Relaxed structures from a DFT study of Si on O's site in NbO2 (I41/a)

They can include metastable forms and reference structures, such as a clean host or a free molecule. Learned potentials proposed many of the starting structures, and made any amorphous part.

A periodic cell (Nb32O63Si, charge +1, atomic moments summing to 0.9 μB), relaxed in r2SCAN with forces of up to 0.16 eV/Å left:
96
Lattice="-6.8629 -6.8629 -2.9952 -6.8629 6.8629 -2.9952 0 0 -11.981" pbc="T T T"
Si -13.334 0.195 -16.858
O -10.213 1.543 -15.101
Nb -8.643 4.848 -15.087
O -10.617 -1.66 -14.963
O -6.978 -5.397 -14.901
Nb -8.665 -1.621 -14.874
O -7.027 1.698 -14.937
Nb -5.11 -1.814 -13.657
Nb -8.634 1.842 -13.699
O -8.424 -3.224 -13.606
Nb -5.081 5.048 -13.566
O -5.181 0.23 -13.532
O -5.255 3.048 -13.471
O -8.547 -0.144 -13.431
O -12.059 0.197 -13.365
O -8.587 3.786 -13.353
O -5.158 -3.718 -13.182
O -7.243 -5.227 -12.051
Nb -8.408 -1.693 -12.139
Nb -5.376 1.565 -12.14
O -10.386 -1.786 -11.953
O -3.292 1.627 -12.011
O -9.963 1.715 -12.042
O -7.28 1.713 -11.959
O -3.714 -1.686 -11.946
O -6.472 -1.633 -11.939
O -6.49 5.101 -11.949
Nb -11.881 1.724 -11.848
Nb -8.426 5.151 -11.775
Nb -5.289 -5.208 -11.738
O -5.129 3.066 -10.731
O -1.263 -0.311 -10.586
Nb -1.874 1.743 -10.609
O -8.535 -3.072 -10.526
O -8.591 -0.348 -10.499
O -12.014 0.16 -10.525
O -5.179 0.412 -10.47
O -8.644 3.599 -10.529
O -5.158 -3.663 -10.446
Nb -8.656 1.576 -10.351
Nb -8.607 -4.997 -10.327
Nb -5.117 -1.607 -10.347
Nb -5.14 5.021 -10.263
O -7.052 -5.127 -9.055
O -3.569 -1.55 -9.084
O -10.582 -1.697 -9.005
O -6.646 -1.668 -9.035
O -3.159 1.733 -9.019
O -7.07 1.76 -9.041
Nb -5.098 2.077 -8.995
O -10.144 1.76 -8.908
O -6.729 5.09 -8.898
Nb -8.654 -1.728 -8.804
Nb -8.575 1.859 -7.651
Nb -5.105 4.998 -7.666
Nb -5.1 -1.504 -7.588
O -5.16 -3.589 -7.496
O -1.713 -0.144 -7.521
O -11.931 0.431 -7.472
O -5.148 0.42 -7.547
O -8.569 3.81 -7.458
O -8.528 -3.259 -7.369
O -8.56 -0.152 -7.441
Nb -11.914 -1.493 -7.308
O -5.159 3.052 -7.277
Nb -5.293 -5.173 -6.211
Nb -1.825 -1.703 -6.171
Nb -8.399 -1.678 -6.119
O -7.235 -5.281 -5.981
O -9.952 1.748 -5.994
O -7.202 1.701 -6.031
O -3.261 1.69 -6.029
Nb -8.376 5.262 -5.97
O -6.46 -1.652 -5.944
O -3.776 -1.731 -5.94
O -6.427 5.192 -5.906
O -10.401 -1.754 -5.846
Nb -5.306 1.683 -5.736
O -8.552 3.656 -4.766
O -5.366 -3.811 -4.658
Nb -1.717 1.654 -4.681
O -8.542 -0.283 -4.52
O -1.693 -0.318 -4.518
O -5.058 0.16 -4.45
O -5 3.226 -4.481
Nb -8.578 -5.096 -4.388
O -8.5 -3.167 -4.398
Nb -5.096 -1.879 -4.272
Nb -8.563 1.696 -4.326
Nb -5.015 1.702 -3.115
O -6.661 4.84 -3.122
O -6.671 -1.659 -3.04
Nb -4.913 -4.684 -2.922
O -3.507 -1.639 -2.929
O -3.044 1.654 -2.95
O -1.628 -0.35 -1.374

A periodic cell (Nb32O63Si, charge +4), relaxed in r2SCAN with forces of up to 0.17 eV/Å left:
96
Lattice="-6.8629 -6.8629 -2.9952 -6.8629 6.8629 -2.9952 0 0 -11.981" pbc="T T T"
Si -10.468 -0.089 -16.1
O -10.598 -1.421 -15.056
O -10.222 1.336 -15.126
O -7.044 1.899 -14.962
Nb -8.814 4.885 -14.919
Nb -8.399 -1.742 -14.771
Nb -8.66 1.858 -13.728
Nb -5.255 4.787 -13.749
O -5.329 -3.67 -13.56
O -8.512 -3.332 -13.555
Nb -5.427 -1.57 -13.48
O -8.574 -0.124 -13.524
O -5.243 0.333 -13.532
Nb -12.158 -1.564 -13.436
O -12.112 0.412 -13.44
O -4.953 2.933 -13.338
O -8.569 3.799 -13.261
Nb -5.464 -5.205 -12.213
Nb -8.437 -1.707 -12.209
O -7.233 1.714 -12.19
O -6.465 5.369 -12.181
O -3.872 -1.804 -12.09
O -10.551 -1.623 -12.064
O -3.148 1.642 -11.897
O -9.919 1.776 -11.924
O -7.345 -5.065 -11.786
O -6.5 -1.74 -11.787
Nb -5.288 1.635 -11.745
Nb -8.405 5.201 -11.721
O -4.992 -3.849 -10.734
O -8.725 -3.001 -10.57
Nb -11.85 -1.79 -10.585
O -1.728 -0.422 -10.563
O -5.208 3.33 -10.567
O -11.954 0.341 -10.488
Nb -8.293 1.603 -10.502
O -8.534 -0.323 -10.445
O -5.106 0.083 -10.446
Nb -1.589 1.501 -10.42
O -8.438 3.607 -10.391
Nb -8.692 -4.917 -10.254
Nb -5.087 -1.907 -10.248
Nb -5.163 1.703 -9.178
Nb -8.503 5.216 -9.147
Nb -4.99 -4.903 -9.021
O -6.698 -1.876 -8.999
O -10.636 -1.718 -8.968
O -9.949 1.69 -8.981
O -3.13 1.705 -9.021
O -7.041 -4.978 -8.949
Nb -8.642 -1.723 -8.858
O -3.511 -1.729 -8.948
Nb -12.172 1.504 -8.942
O -6.566 5.245 -8.751
O -7.202 1.726 -8.749
Nb -8.608 -5.108 -7.655
Nb -5.099 -1.897 -7.67
O -5.184 0.176 -7.604
O -8.58 -0.187 -7.481
O -1.706 -0.075 -7.458
O -11.964 0.214 -7.466
Nb -8.769 1.909 -7.495
O -5.131 3.123 -7.511
O -8.644 3.85 -7.423
O -8.663 -3.186 -7.281
O -5.09 -3.84 -7.238
Nb -5.318 1.511 -6.192
Nb -8.407 -1.64 -6.112
O -6.482 -1.687 -5.965
O -3.693 -1.676 -6.02
O -6.507 5.239 -6.007
O -7.231 -5.245 -5.946
O -10.481 -1.614 -5.87
O -10.044 1.637 -5.934
O -7.256 1.703 -5.934
O -3.332 1.719 -5.906
O -5.214 3.052 -4.8
O -8.756 3.89 -4.758
O -5.164 0.364 -4.568
O -5.1 -3.811 -4.502
O -8.63 -3.098 -4.47
Nb -4.937 -1.858 -4.517
O -1.81 -0.254 -4.502
O -8.83 -0.22 -4.471
Nb -8.589 2.005 -4.376
Nb -5.157 4.99 -4.313
O -6.498 -1.635 -3.265
O -7.241 -5.218 -3.206
Nb -5.102 1.92 -3.131
O -6.818 4.944 -3.131
O -3.807 -1.629 -3
Nb -1.547 -1.448 -2.983
O -3.117 1.685 -2.972
Nb -5.273 -5.274 -2.831
O -1.805 -0.325 -1.457
Nb -1.917 1.856 -1.4

A periodic cell (Nb32O63Si, charge +3, atomic moments summing to 0.8 μB), relaxed in r2SCAN with forces of up to 0.20 eV/Å left:
96
Lattice="-6.8629 -6.8629 -2.9952 -6.8629 6.8629 -2.9952 0 0 -11.981" pbc="T T T"
Si -13.373 -0.231 -16.066
Nb -8.53 5.002 -15.199
O -7.229 -5.074 -15.096
O -10.669 -1.475 -15.134
O -10.19 1.72 -14.992
Nb -8.713 -1.58 -14.894
O -7.053 1.738 -14.916
Nb -4.902 4.776 -13.755
O -8.607 -3.168 -13.653
Nb -8.636 1.911 -13.662
O -5.168 -3.672 -13.613
O -8.542 -0.103 -13.468
O -12.06 0.325 -13.508
O -5.085 0.28 -13.499
O -5.048 2.903 -13.459
Nb -8.345 -5.085 -13.355
Nb -5.134 -1.685 -13.36
O -8.569 3.813 -13.379
Nb -11.951 -1.63 -13.348
Nb -8.625 -1.661 -12.216
Nb -5.374 -5.136 -12.07
O -9.941 1.656 -11.995
O -7.178 1.7 -11.967
O -6.511 5.279 -12.038
O -6.67 -1.702 -11.946
O -3.628 -1.75 -11.885
Nb -5.297 1.613 -11.858
O -3.021 1.629 -11.904
O -7.244 -4.496 -11.796
O -10.529 -1.575 -11.843
Nb -11.877 1.673 -11.798
O -5.032 3.248 -10.67
O -8.767 -2.985 -10.551
Nb -5.205 -1.878 -10.617
O -1.28 -0.351 -10.551
O -8.524 -0.349 -10.487
O -8.603 3.578 -10.528
O -5.089 -3.764 -10.371
O -12.065 0.159 -10.388
O -5.147 0.184 -10.402
Nb -8.606 1.59 -10.306
Nb -8.608 -4.936 -10.248
O -3.767 -1.623 -9.173
Nb -5.055 1.748 -9.139
O -3.032 1.692 -9.078
O -7.025 -5.106 -9.025
O -6.643 5.105 -9.01
Nb -8.488 -1.779 -8.917
O -6.502 -1.766 -8.946
O -10.564 -1.728 -8.938
O -10.153 1.667 -8.9
O -7.044 1.783 -8.923
Nb -1.86 -1.707 -8.763
O -1.61 -0.047 -7.591
O -5.093 0.328 -7.56
Nb -8.623 1.867 -7.607
Nb -5.169 4.994 -7.602
O -5.064 -3.594 -7.506
O -8.498 -0.216 -7.543
O -12.16 0.31 -7.517
O -5.08 3.053 -7.453
O -8.597 3.805 -7.528
Nb -11.911 -1.613 -7.412
Nb -4.766 -1.593 -7.443
O -8.512 -3.216 -7.322
Nb -8.268 -1.635 -6.151
Nb -1.82 -1.646 -6.199
Nb -5.302 -5.131 -6.144
O -10.337 -1.709 -6.076
O -6.347 -1.755 -5.971
O -10.051 1.572 -5.998
O -7.244 1.674 -6.039
O -3.271 1.671 -5.961
O -6.501 5.103 -5.992
Nb -8.436 5.206 -5.958
O -7.256 -5.151 -5.907
Nb -11.997 1.574 -5.872
Nb -5.323 1.661 -5.855
O -3.767 -1.723 -5.737
O -8.619 3.609 -4.757
O -8.495 -0.288 -4.572
O -5.174 0.119 -4.554
Nb -1.698 1.693 -4.648
O -5.145 3.193 -4.558
Nb -8.722 -4.987 -4.456
O -5.17 -3.815 -4.452
O -8.616 -3.037 -4.503
O -1.687 -0.294 -4.503
Nb -8.624 1.673 -4.332
Nb -5.159 -1.9 -4.2
Nb -5.116 1.629 -3.196
O -3.668 -1.722 -2.95
O -3.108 1.677 -2.991
O -6.592 4.87 -2.958
O -6.648 -1.673 -2.949
O -1.669 -0.256 -1.495

A periodic cell (Nb32O63Si, charge +6), relaxed in r2SCAN with forces of up to 0.20 eV/Å left:
96
Lattice="-6.8629 -6.8629 -2.9952 -6.8629 6.8629 -2.9952 0 0 -11.981" pbc="T T T"
O -7.347 -5.133 -15.175
Nb -12.166 1.554 -15.22
O -10.685 -1.623 -15.067
O -10.158 1.625 -15.09
O -7.041 1.724 -14.882
Nb -8.737 4.899 -14.927
Nb -8.68 -1.713 -14.784
Nb -8.651 1.867 -13.65
Nb -5.238 -1.715 -13.588
Nb -5.229 4.792 -13.573
O -5.287 -3.683 -13.503
O -8.548 -3.289 -13.523
O -8.64 -0.149 -13.479
O -5.154 0.32 -13.506
O -5.021 2.933 -13.516
Nb -8.332 -5.34 -13.385
Nb -12.019 -1.575 -13.357
O -12.017 0.374 -13.432
O -8.499 3.817 -13.272
Nb -8.447 -1.704 -12.166
O -6.48 5.339 -12.084
O -3.796 -1.772 -12.039
O -10.493 -1.666 -11.95
O -7.211 1.676 -12.028
O -6.513 -1.692 -11.913
O -3.149 1.672 -11.906
O -9.97 1.802 -11.893
O -7.245 -5.139 -11.758
Nb -5.331 1.633 -11.819
Nb -8.462 5.231 -11.737
O -5.113 -3.845 -10.744
Nb -11.979 -1.678 -10.629
O -1.701 -0.372 -10.562
O -5.166 3.238 -10.605
O -8.642 -3.012 -10.54
O -8.554 -0.331 -10.467
O -5.152 0.172 -10.468
O -12.032 0.345 -10.485
O -8.449 3.628 -10.531
Nb -5.137 -1.903 -10.312
Nb -8.558 1.63 -10.277
Nb -8.624 -4.941 -10.232
O -3.527 -1.669 -9.1
Nb -4.996 1.729 -9.147
Nb -5.018 -4.868 -9.04
O -3.045 1.706 -8.973
O -7.043 -4.99 -8.902
O -6.685 -1.851 -8.92
O -10.654 -1.756 -8.923
Nb -8.657 -1.696 -8.893
O -10.108 1.681 -8.927
O -6.65 5.152 -8.884
O -7.014 1.741 -8.838
Nb -5.033 -1.889 -7.696
Nb -8.607 -5.089 -7.625
O -5.129 0.2 -7.586
Nb -8.583 1.889 -7.603
O -8.574 -0.188 -7.451
O -5.125 3.174 -7.485
O -1.695 -0.113 -7.398
O -12.043 0.234 -7.429
O -8.62 3.821 -7.378
O -5.123 -3.817 -7.26
O -8.754 -3.16 -7.277
Nb -5.273 1.627 -6.292
Nb -8.299 -1.665 -6.117
Nb -1.816 -1.715 -6.128
O -6.438 -1.724 -6.018
Nb -5.338 -5.325 -5.936
O -7.274 -5.178 -5.907
O -3.752 -1.742 -5.939
O -10.545 -1.362 -5.903
O -10.054 1.484 -5.906
O -7.176 1.713 -5.892
O -3.318 1.723 -5.884
O -6.506 5.141 -5.94
Si -10.418 0.097 -4.994
O -8.64 3.88 -4.704
O -8.726 -3.056 -4.552
O -5.181 0.257 -4.62
O -5.156 -3.807 -4.479
O -1.71 -0.263 -4.539
O -8.848 -0.212 -4.494
Nb -5.107 -1.888 -4.362
O -5.142 3.01 -4.443
Nb -5.165 5.023 -4.377
Nb -8.514 1.993 -4.296
O -6.716 -1.615 -3.178
Nb -5.134 1.478 -3.164
O -3.677 -1.643 -2.974
Nb -1.596 -1.42 -2.994
O -3.132 1.552 -2.994
O -6.687 5.143 -3.003
Nb -5.42 -5.206 -2.879
O -1.755 -0.316 -1.442
Nb -2.02 1.886 -1.433

A periodic cell (Nb32O63Si, charge +5, atomic moments summing to 0.9 μB), relaxed in r2SCAN with forces of up to 0.27 eV/Å left:
96
Lattice="-6.8629 -6.8629 -2.9952 -6.8629 6.8629 -2.9952 0 0 -11.981" pbc="T T T"
O -10.729 -1.633 -15.079
O -10.155 1.651 -15.055
Nb -8.735 4.924 -14.959
O -7.033 1.608 -14.94
Nb -8.715 -1.74 -14.785
Nb -5.241 -1.652 -13.668
Nb -8.628 1.857 -13.658
O -5.257 -3.674 -13.519
O -8.584 -3.305 -13.501
O -8.648 -0.162 -13.486
O -5.068 2.882 -13.528
Nb -5.263 4.731 -13.484
Nb -8.311 -5.339 -13.396
O -12.018 0.417 -13.444
Nb -12.017 -1.517 -13.323
O -5.08 0.312 -13.293
O -8.447 3.823 -13.305
Nb -5.288 -5.272 -12.242
Nb -8.447 -1.711 -12.162
O -3.767 -1.815 -12.034
O -7.206 1.689 -12.026
O -6.489 5.305 -12.05
O -6.528 -1.696 -11.937
O -10.498 -1.628 -11.931
O -3.147 1.673 -11.897
O -9.961 1.81 -11.938
O -7.232 -5.128 -11.762
Nb -8.5 5.221 -11.751
Nb -5.328 1.664 -11.745
O -5.137 -3.823 -10.748
Nb -11.989 -1.527 -10.608
O -1.653 -0.379 -10.587
O -5.137 3.285 -10.551
O -8.646 -3.014 -10.523
O -8.547 -0.335 -10.471
O -8.452 3.627 -10.533
O -5.17 0.197 -10.42
O -12.041 0.429 -10.446
Nb -5.15 -1.879 -10.324
Nb -8.56 1.618 -10.293
Nb -8.62 -4.952 -10.237
O -3.526 -1.647 -9.156
Nb -4.969 1.771 -9.093
Nb -5.013 -4.802 -9.017
O -10.109 1.682 -8.971
O -3.02 1.686 -8.987
O -7.039 -4.975 -8.917
O -6.683 -1.819 -8.897
O -10.652 -1.708 -8.901
Nb -8.636 -1.694 -8.881
O -7.014 1.724 -8.86
O -6.641 5.187 -8.899
Nb -5.01 -1.857 -7.688
Nb -8.603 -5.116 -7.632
O -5.11 0.236 -7.569
Nb -8.583 1.855 -7.625
O -5.122 3.252 -7.507
O -8.608 -0.204 -7.419
O -1.68 -0.116 -7.415
O -12.052 0.22 -7.428
O -8.577 3.799 -7.402
O -5.104 -3.797 -7.266
O -8.789 -3.176 -7.308
Nb -5.277 1.702 -6.29
Nb -8.306 -1.714 -6.107
Nb -1.832 -1.719 -6.14
O -6.456 -1.764 -6.04
O -7.278 -5.141 -5.941
O -3.741 -1.764 -5.923
O -10.639 -1.44 -5.9
O -10.053 1.473 -5.934
O -7.19 1.717 -5.919
O -3.304 1.762 -5.897
O -6.488 5.149 -5.924
Nb -5.336 -5.218 -5.776
Si -10.465 0.064 -5.073
O -5.174 0.275 -4.786
O -8.556 3.837 -4.701
O -8.785 -3.095 -4.563
O -1.677 -0.273 -4.545
O -8.911 -0.248 -4.521
Nb -5.171 4.901 -4.473
O -5.135 -3.741 -4.437
O -5.154 2.971 -4.435
Nb -5.138 -1.683 -4.312
Nb -8.525 1.947 -4.303
O -7.348 -5.097 -3.207
O -6.818 -1.715 -3.186
Nb -5.134 1.235 -3.076
Nb -1.651 -1.483 -3.016
O -3.148 1.508 -3.013
O -6.591 5.096 -2.987
Nb -5.423 -5.195 -2.893
O -3.601 -1.65 -2.95
O -1.702 -0.328 -1.442
Nb -2.035 1.836 -1.439

A periodic cell (Nb32O63Si, charge +6), relaxed in HSE06 with forces of up to 0.18 eV/Å left:
96
Lattice="-6.8629 -6.8629 -2.9952 -6.8629 6.8629 -2.9952 0 0 -11.981" pbc="T T T"
O -7.326 -5.134 -15.169
O -10.156 1.646 -15.06
O -10.68 -1.643 -15.044
O -6.997 1.763 -14.896
Nb -8.759 4.838 -14.924
Nb -8.707 -1.724 -14.733
Nb -8.621 1.863 -13.676
Nb -5.204 -1.689 -13.637
Nb -5.24 4.817 -13.564
O -5.282 -3.658 -13.491
O -8.532 -3.265 -13.474
O -8.612 -0.174 -13.46
O -5.122 0.339 -13.54
O -12.033 0.381 -13.459
O -5.016 2.985 -13.502
Nb -8.283 -5.388 -13.426
Nb -12.029 -1.524 -13.328
O -8.571 3.803 -13.263
Nb -5.291 -5.258 -12.223
Nb -8.433 -1.708 -12.127
O -6.508 5.237 -12.067
O -3.764 -1.799 -12.028
O -10.522 -1.7 -11.953
O -6.53 -1.687 -11.953
O -7.174 1.704 -11.983
O -3.058 1.678 -11.978
O -10.026 1.802 -11.935
O -7.258 -5.156 -11.797
Nb -5.327 1.67 -11.815
Nb -8.492 5.197 -11.708
O -5.163 -3.812 -10.72
Nb -11.998 -1.697 -10.651
O -5.126 3.226 -10.575
O -8.644 -3.048 -10.481
O -1.671 -0.374 -10.537
O -8.603 -0.315 -10.46
O -5.114 0.192 -10.497
O -12.046 0.351 -10.451
O -8.528 3.633 -10.494
Nb -8.626 -4.948 -10.273
Nb -5.15 -1.879 -10.286
Nb -8.585 1.606 -10.268
Nb -4.954 1.73 -9.206
Nb -5.016 -4.821 -9.034
O -6.717 -1.787 -8.986
O -3.549 -1.664 -9.043
Nb -12.188 1.52 -8.953
O -3.033 1.685 -9.022
O -7.078 -5.047 -8.947
O -10.667 -1.72 -8.928
O -10.113 1.708 -8.925
O -7.032 1.735 -8.943
O -6.654 5.139 -8.91
Nb -8.693 -1.667 -8.836
Nb -5.106 -1.887 -7.716
Nb -8.562 1.869 -7.647
O -5.168 0.271 -7.543
O -5.14 3.132 -7.486
O -8.671 -3.202 -7.37
O -8.56 -0.172 -7.432
O -1.701 -0.158 -7.392
O -12.08 0.281 -7.449
O -8.598 3.782 -7.403
O -5.174 -3.81 -7.262
Nb -5.277 1.643 -6.271
Nb -8.309 -1.693 -6.161
Nb -1.87 -1.728 -6.12
O -6.477 -1.694 -6
O -3.776 -1.733 -5.954
O -7.244 -5.173 -5.935
O -10.537 -1.379 -5.908
O -10.046 1.479 -5.895
O -7.137 1.743 -5.886
O -3.289 1.706 -5.919
O -6.507 5.141 -5.935
Si -10.394 0.086 -4.994
Nb -1.733 1.715 -4.674
O -8.641 3.858 -4.687
O -5.162 0.34 -4.56
O -5.196 -3.793 -4.463
O -8.698 -3.068 -4.545
O -1.713 -0.3 -4.488
O -8.842 -0.225 -4.469
O -5.098 3.056 -4.426
Nb -5.141 -1.913 -4.346
Nb -8.51 1.975 -4.255
Nb -5.172 5.043 -4.348
O -6.721 -1.63 -3.12
Nb -5.107 1.531 -3.136
O -3.684 -1.668 -3.011
Nb -1.577 -1.48 -2.982
O -3.094 1.63 -2.988
O -6.695 5.075 -2.995
Nb -5.391 -5.181 -2.825
O -1.743 -0.385 -1.504
Nb -1.959 1.924 -1.464

A periodic cell (Nb32O63Si, charge +4), relaxed in HSE06 with forces of up to 0.11 eV/Å left:
96
Lattice="-6.8629 -6.8629 -2.9952 -6.8629 6.8629 -2.9952 0 0 -11.981" pbc="T T T"
Si -10.446 -0.079 -16.017
O -10.212 1.375 -15.101
O -10.573 -1.428 -15.026
O -7.013 1.921 -14.991
Nb -8.829 4.845 -14.945
Nb -8.37 -1.749 -14.731
Nb -5.27 4.818 -13.754
Nb -8.625 1.855 -13.745
O -5.356 -3.688 -13.545
O -8.467 -3.327 -13.527
Nb -5.453 -1.532 -13.468
O -8.544 -0.115 -13.535
O -5.242 0.323 -13.51
O -12.089 0.403 -13.454
Nb -12.055 -1.559 -13.339
O -4.992 2.971 -13.315
O -8.603 3.807 -13.297
Nb -5.464 -5.195 -12.203
Nb -8.406 -1.705 -12.216
O -7.219 1.751 -12.172
O -3.847 -1.824 -12.069
O -6.501 5.264 -12.108
O -10.49 -1.631 -12.019
O -3.088 1.653 -11.95
O -9.954 1.808 -11.968
O -7.357 -5.15 -11.816
O -6.481 -1.721 -11.787
Nb -5.285 1.657 -11.714
Nb -8.432 5.19 -11.736
O -5.087 -3.826 -10.715
O -1.718 -0.417 -10.574
O -5.164 3.334 -10.554
O -8.651 -3.028 -10.529
O -8.5 -0.256 -10.461
O -11.981 0.364 -10.483
Nb -8.206 1.604 -10.491
O -5.1 0.091 -10.427
Nb -1.565 1.467 -10.445
O -8.476 3.641 -10.425
Nb -8.684 -4.905 -10.297
Nb -5.112 -1.887 -10.21
Nb -5.159 1.717 -9.211
O -3.097 1.693 -9.066
O -7.09 -5.016 -8.986
Nb -4.96 -4.869 -9.032
O -6.713 -1.818 -8.977
O -10.62 -1.696 -9.001
Nb -12.21 1.451 -8.991
O -3.53 -1.72 -8.931
O -9.89 1.714 -8.941
Nb -8.683 -1.669 -8.832
O -7.214 1.756 -8.765
O -6.634 5.224 -8.823
Nb -5.136 -1.914 -7.675
Nb -5.054 4.989 -7.645
O -8.577 -0.165 -7.464
O -5.197 0.243 -7.548
O -11.989 0.265 -7.48
Nb -8.787 1.908 -7.475
O -5.127 3.112 -7.522
O -8.634 -3.206 -7.377
O -1.716 -0.14 -7.436
O -8.641 3.841 -7.427
O -5.117 -3.864 -7.245
Nb -8.449 -1.662 -6.162
Nb -1.71 -1.672 -6.161
Nb -5.326 1.459 -6.105
O -7.228 -5.255 -5.971
O -6.53 -1.704 -5.953
O -3.747 -1.7 -5.981
O -3.302 1.719 -5.972
O -7.242 1.755 -5.951
O -6.519 5.225 -6.008
O -10.482 -1.678 -5.883
O -10.024 1.704 -5.949
O -5.159 3.06 -4.764
O -8.721 3.895 -4.75
Nb -1.748 1.731 -4.711
O -5.17 0.434 -4.559
O -5.136 -3.846 -4.498
O -8.602 -3.129 -4.466
Nb -4.984 -1.971 -4.519
O -1.796 -0.277 -4.491
O -8.836 -0.215 -4.47
Nb -8.573 1.999 -4.347
Nb -5.154 4.989 -4.302
O -7.263 -5.222 -3.211
O -6.476 -1.642 -3.241
O -3.885 -1.68 -3.056
Nb -5.089 2.015 -3.074
O -6.811 4.972 -3.114
Nb -1.523 -1.473 -3.003
O -3.111 1.735 -2.974
Nb -5.277 -5.268 -2.787
O -1.816 -0.375 -1.536
Nb -1.9 1.881 -1.426

A periodic cell (Nb32O63Si, charge +2), relaxed in HSE06 with forces of up to 0.12 eV/Å left:
96
Lattice="-6.8629 -6.8629 -2.9952 -6.8629 6.8629 -2.9952 0 0 -11.981" pbc="T T T"
Si -13.373 0.165 -17.058
O -7.102 -5.402 -15.079
O -10.552 -1.677 -14.96
O -10.181 1.613 -15.006
O -7.106 1.66 -14.886
Nb -8.538 -1.643 -14.782
Nb -5.1 -1.824 -13.716
Nb -8.669 1.844 -13.657
O -8.37 -3.224 -13.559
O -12.123 0.19 -13.497
O -5.125 0.27 -13.481
O -5.184 3.01 -13.474
O -8.561 3.759 -13.492
Nb -8.49 -5.125 -13.352
O -8.548 -0.173 -13.374
O -5.159 -3.764 -13.312
Nb -5.061 4.856 -13.21
Nb -5.461 -5.424 -12.171
Nb -1.895 -1.751 -12.164
Nb -8.435 -1.695 -12.057
O -10.444 -1.772 -12
O -6.506 -1.675 -11.965
O -3.742 -1.711 -11.996
Nb -5.248 1.434 -11.959
O -9.985 1.683 -11.998
O -7.136 1.679 -11.97
O -6.598 4.995 -11.985
O -2.989 1.641 -11.883
Nb -11.886 1.656 -11.935
O -7.313 -4.96 -11.682
O -5.04 3.04 -10.747
O -1.352 -0.318 -10.579
O -12.03 0.146 -10.601
O -5.199 -3.766 -10.472
O -8.574 -0.307 -10.492
O -8.65 3.617 -10.54
O -8.635 -3.08 -10.425
O -5.113 0.356 -10.445
Nb -5.205 -1.915 -10.326
Nb -8.552 1.592 -10.346
Nb -5.17 5.032 -10.325
Nb -8.615 -4.978 -10.16
Nb -12.015 1.702 -9.32
O -10.656 -1.672 -9.191
O -3.626 -1.632 -9.137
O -6.994 1.821 -9.051
O -6.682 -1.647 -8.967
O -10.076 1.753 -8.966
O -3.068 1.772 -8.964
Nb -5.034 2.016 -8.989
O -6.748 5.085 -8.979
O -7.197 -5.141 -8.925
Nb -1.719 -1.715 -8.783
Nb -8.727 -1.689 -8.721
Nb -5.163 4.983 -7.761
Nb -8.523 1.848 -7.676
O -5.116 -3.638 -7.63
Nb -5.175 -1.527 -7.607
O -5.102 0.413 -7.57
O -8.633 -3.31 -7.501
Nb -11.635 -1.482 -7.518
O -1.741 -0.164 -7.498
O -11.806 0.382 -7.486
O -8.541 3.78 -7.464
O -8.56 -0.074 -7.39
O -5.085 3.054 -7.316
Nb -8.582 -1.7 -6.174
O -6.564 -1.698 -6.097
Nb -1.863 -1.708 -6.132
O -3.796 -1.725 -5.982
O -7.177 1.737 -5.99
O -9.944 1.877 -5.969
O -7.088 -5.23 -5.909
O -3.191 1.689 -5.911
O -6.4 5.175 -5.945
Nb -5.304 1.713 -5.77
Nb -8.363 5.142 -5.831
O -10.669 -1.655 -5.739
O -5.279 -3.773 -4.776
Nb -8.574 -5.014 -4.566
O -8.576 -0.311 -4.507
O -1.704 -0.336 -4.509
O -5.133 0.173 -4.472
O -8.424 3.614 -4.495
O -8.561 -3.118 -4.431
O -5.1 3.265 -4.423
Nb -5.103 -1.863 -4.323
Nb -8.612 1.578 -4.312
Nb -1.744 1.579 -4.277
Nb -5.162 1.692 -3.186
Nb -4.902 -4.662 -3.057
O -6.669 -1.662 -3.076
O -3.501 -1.726 -3.008
O -6.372 5.521 -2.901
O -3.223 1.665 -2.827
O -1.663 -0.238 -1.467
